Calculated properties

With DFT-LDA, we obtain for Br2ICl (space group C2/m) (-1.5% (001) biaxial strain) a calculated electronic band gap of 1.15 eV. Calculations on RbPSe3 (space group Immm) with DFT-LDA (remark: doubtful) yield a hole effective mass (harmonic mean over directions) of 0.628 m0. With HSE06 hybrid DFT, we obtain for Ga2AlBP4 (space group P-42m) an atomic volume of 18.0 Å3/atom. Calculations on Pd2Au7 (space group P-31m) with DFT (PBEsol) yield an atomic volume of 16.4 Å3/atom. With r2SCAN meta-GGA, we obtain for SrYAlGa3 (space group R3m) a density of states within about 0.4 eV of the Fermi energy of 0.453 states/eV per atom, a maximum zone-centre phonon frequency ω_max of the modelled cell of 278.7 cm^-1 and a SrYAl4–SrYGa4 mixing energy (F-43m endmembers as reference) of -10.68 meV/atom. Calculations on Sc5InN6 (space group P2/m) with r2SCAN0 yield an atomic volume of 11.5 Å3/atom. Calculations on InGaAl2N3P (space group Pm) with HSE06 hybrid DFT yield an atomic volume of 13.8 Å3/atom. Calculations on A15 chromium metal with DFT (PBEsol) yield an atomic volume of 11.3 Å3/atom. Experiment gives Cr (Im-3m) a volume of 11.99 Å³/atom (diffraction). Calculations on HfRuAl2 (space group F-43m) (at the lattice parameters of TiRuAl2) with HSE06 hybrid DFT yield a calculated direct gap Eg,dir of 0.748 eV. With DFT (PBEsol), we obtain for NbGe2 (space group I4/mmm) an atomic volume of 16.0 Å3/atom. Calculations on Mg2ZnO3 (space group P-3m1) (on the lattice of Mg2CdO3) with HSE06 hybrid DFT yield a calculated direct gap Eg,dir of 4.113 eV. With HSE06 hybrid DFT, we obtain for WRh2 (space group Cmcm) an atomic volume of 14.1 Å3/atom. Calculations on WMo2S4Te2 (space group Cm) with r2SCAN+D3(BJ) (remark: without LO-TO splitting) yield a highest phonon wavenumber at q = 0 (without LO–TO splitting) of 430 cm^-1. With HSE06 hybrid DFT, we obtain for ordered Ca3Si0.5Ge0.5O (space group Fm-3m) a calculated electronic band gap of 0.48 eV. Experimentally, Ca3Si0.5Ge0.5O (alloy, Pnma) has a band gap of 0.84 eV (diffuse reflectance). With r2SCAN+SOC, we obtain for Ti3Ir2NiZnAl2 (space group Amm2) an atomic volume of 14.6 Å3/atom. With BEEF-vdW, we obtain for Pb2NiF6 (space group P-3) an average electron effective mass of 2.82 m0.